Calculated properties

ZnO2 in Pa-3, In substituting for Zn, 1 in 16 / mTASK (remark: doubtful) / calculated largest energy gap near the Fermi level: 1.958 eV [measured: ZnO2 (Pa-3): band gap = 4.5 eV (nanostructure, optical measurement)]
Co4Ni in Immm, No. 71 / DFT (PBEsol) (remark: without LO-TO splitting) / highest-frequency Γ mode without LO–TO splitting: 259 cm^-1
Hf2TaSSe5 in Cm, No. 8, ultrathin sheet, 1 ML / rVV10 (remark: doubtful) / workfunction: 5.06 eV
ZrTaAu8 in Cmmm / r²SCAN+D3(BJ)-ATM / calculated electronic band gap: 0.00 eV
WSeTe in C2/m, No. 12 / r²SCAN+rVV10 / V/N: 24.0 Å^3/atom
Zr2Si in P-62m / DFT-LDA / formation energy: -0.78 eV/atom [measured: Zr2Si (CuAl2 type, I4/mcm): formation enthalpy = -0.723 eV/atom (298 K)]
(110) Sc8AgGa2 surface in C2/m, No. 12, 13.3 Å thick / HSE06 hybrid DFT / density of states within about 0.2 eV of the Fermi energy: 0.685 states/eV per atom
Ca2BiO4 in Fd-3m, No. 227, neutral oxygen monovacancy (V_O), relative to the pure elements, supercell of 56 atoms / PBEsol+D3(BJ) (remark: doubtful: it includes the strain energy of another functional's geometry) / E_form: 1.43 eV